crystal, space group, system, theory, net magnetic moment μ [Bohr magnetons per atom], experiment
RuCs2Br2Cl4, I4/mmm, -, HSE12s, 0.22, -
gupeiite (Fe3Si), -, "-3.6% uniaxial deformation along [110], cell otherwise fixed", LDA, 1.10, unstrained Fe3Si (Fm-3m): net moment 1.2 μB/atom (roughly)